According to r2SCAN+U, monoclinic Lu₄CuFe₂O₁₂ [#5] has a total magnetic moment per atom of 0.0 μB per atom.

At the r2SCAN level, orthorhombic CrRh [#51] shows a bulk modulus B of 177 GPa.

According to r2SCAN+rVV10, NaHSO4 [Cc] has a crystal density of 2.41 g cm⁻³, an energy relative to competing phases of 9 meV/atom and an atomisation energy per atom of 4.21 eV atom⁻¹. Experimentally, NaHSO4 (P-1) has a density of 2.43 g/cm³ (298 K) and a cohesive energy of 4.035 eV per atom (standard atomization enthalpy).

According to r2SCAN, rhombohedral DyTmCO [#160] has a crystal density of 10.09 g cm⁻³ and a total density of states (TDOS) at E_F of 0.027 per eV per atom.

According to r2SCAN, Rh4Pt2BeAl6 [R-3m] has a total magnetic moment per atom of 0.0 μB per atom.

According to a search for the first decomposition (r2SCAN+rVV10), in part estimated by learned potentials, trigonal Rb₂CrF₆ [#164] has a F₂ release energy of 4.37 eV per molecule and a first-stage gravimetric F₂ release capacity of 5.6 %.

According to r2SCAN+rVV10, MgPO3F [R-3] has a crystal density of 2.88 g cm⁻³, an energy relative to competing phases of 91 meV/atom and an atomisation energy per atom of 5.32 eV atom⁻¹.

At the r2SCAN level, Ga3Al3O6N2 [R-3m] shows a crystal density of 5.12 g cm⁻³, an energy relative to competing phases of 124 meV/atom and an atomisation energy per atom of 5.49 eV atom⁻¹.

At the r2SCAN level, orthorhombic TiPtSi [#62] shows a bulk modulus B of 204 GPa.

At the r2SCAN+U level, monoclinic Li₃Ni₄NbO₈ [#12] shows an atomic volume of 9 Å3/atom.

According to r2SCAN+D3, monoclinic YSb₃F₁₂ [#8] has an E_f of -2.9 eV atom⁻¹.

According to r2SCAN+rVV10, monoclinic Th(PO₄)I [#14] has a total magnetic moment per atom of 0.0 μB per atom.

According to r2SCAN, orthorhombic Zr₂Co₂BeSi [#26] has an elastic shear modulus of 84.2 GPa and a Young's modulus of 214 GPa.

At the r2SCAN level, hexagonal Hf₅NiSb₃ [#193] shows an atomic volume of 20 Å3/atom.

At the r2SCAN+rVV10 level, monoclinic B₁₄Se₂S₃ [#8] shows a total magnetic moment per atom of 0.0 μB per atom.

According to PBE, rhombohedral RbTmS₂ [#166] has an atomic volume of 27 Å3/atom. In the lab, it shows a volume of 26.64 Å³/atom (293 K, diffraction).

According to PBEsol+DMFT at 600 K, paramagnetic, hexagonal RbVCl₃ [#194] has a highest DMFT-calculated instantaneous local moment along the quantization axis of 3.02 Bohr magnetons, a largest long-lived local moment of the paramagnet along a single axis from dynamical mean-field theory of 2.9 Bohr magnetons and a calculated energy gap of the paramagnetic state from dynamical mean-field theory of 2.7 eV.

At the HSE06 under pressure (with r2SCAN+rVV10's cells and pressures) level, Cs5S2Cl [Pna21] shows a change in the lowest direct HSE06 energy gap per unit volumetric strain of -3.00 eV.

According to r2SCAN+rVV10, orthorhombic strontium metaborate [#41] has an E_f of -2.9 eV atom⁻¹.

According to r2SCAN, orthorhombic K₂CoMnS₄ [#21] has an atomic volume of 22 Å3/atom.

At the r2SCAN+U+rVV10 level, rhombohedral Mn₅Cl₈ [#166] shows an E_f of -1.4 eV atom⁻¹.

At the PBE level, orthorhombic LaPdIn₂ [#63] shows an atomic volume of 24 Å3/atom. Measurements on LaPdIn2 (Cmcm) find a volume of 23.24 Å³/atom (diffraction).

According to PBE, orthorhombic GdScS₃ [#62] has a crystal density of 4.57 g cm⁻³, an energy relative to competing phases of 2 meV/atom and an atomisation energy per atom of 5.42 eV atom⁻¹.

At the r2SCAN level, tetragonal Ce₂Ir₂In [#127] shows an atomic volume of 22 Å3/atom.